Compound & Symmetry & Case & Functional & Remark & Result & lab value \\
\hline
PdSi & P4/nmm & - & DFT-LDA & - & density of electronic states g(E) within roughly 0.4 eV on either side of the Fermi level 0.253 states/eV per atom & - \\
D022 VAl3 & - & +0.5% equibiaxial strain in (110) & AM05 & - & density of electronic states g(E) within roughly 0.2 eV on either side of the Fermi level 0.257 states/eV per atom; average band velocity magnitude at EF 1.999 10⁵ m/s; E_strain 0.718 meV atom⁻¹; mean in-plane stress (negative in compression) 1.655 GPa & - \\
ordered Sc0.75In0.25N & I4/mmm & - & GGA-PBEsol & - & mean atomic volume 11.5 Å3/atom & - \\
spinel CdIn2O4 & - & -2.4% equibiaxial strain in (111) & r2SCAN+rVV10 & - & mean atomic volume 13.4 Å3/atom & unstrained CdIn2O4 (Fd-3m): volume 13.75 Å³/atom (diffraction) \\
Sr2AgCd & Amm2 & - & rVV10 & doubtful: it includes the strain energy of another functional's geometry & E_f -0.33 eV/atom & - \\
Sr2NiZnN & P4/mmm & - & MACE-MPA-0 (machine-learned potential) & - & C44 22.22 GPa; Poisson's ratio νH in the Hill approximation 0.276; longitudinal sound speed in the polycrystalline material 4.094 km/s; transverse sound velocity vt of the polycrystalline aggregate 2.279 km/s; Debye temperature (elastic) 271.3 K & - \\
Ca2CdO3 & Immm & - & DFT-LDA & - & conduction-band effective mass 0.49 mₑ & - \\
BSe & R-3m & +1.6% equibiaxial strain in (0001) & r2SCAN+D4 & - & mean atomic volume 16.7 Å3/atom & - \\
LiBrF6 & R-3m & - & GGA-PBEsol & doubtful: two programs disagree under PBEsol & orientationally averaged effective hole mass (harmonic average) 1.656 mₑ & - \\
Ge3Si11 & R3m & +2.4% [1-100] uniaxial strain & Tersoff (force field) & without LO-TO splitting & highest phonon wavenumber at q = 0 (without LO–TO splitting) 517 cm-1 & - \\
Cr3Si-type Mo3Pt & - & - & SG4 & - & E_f -0.12 eV/atom & - \\
La2AuSi3 & P-6m2 & - & r²SCAN & - & E_f -0.84 eV/atom & - \\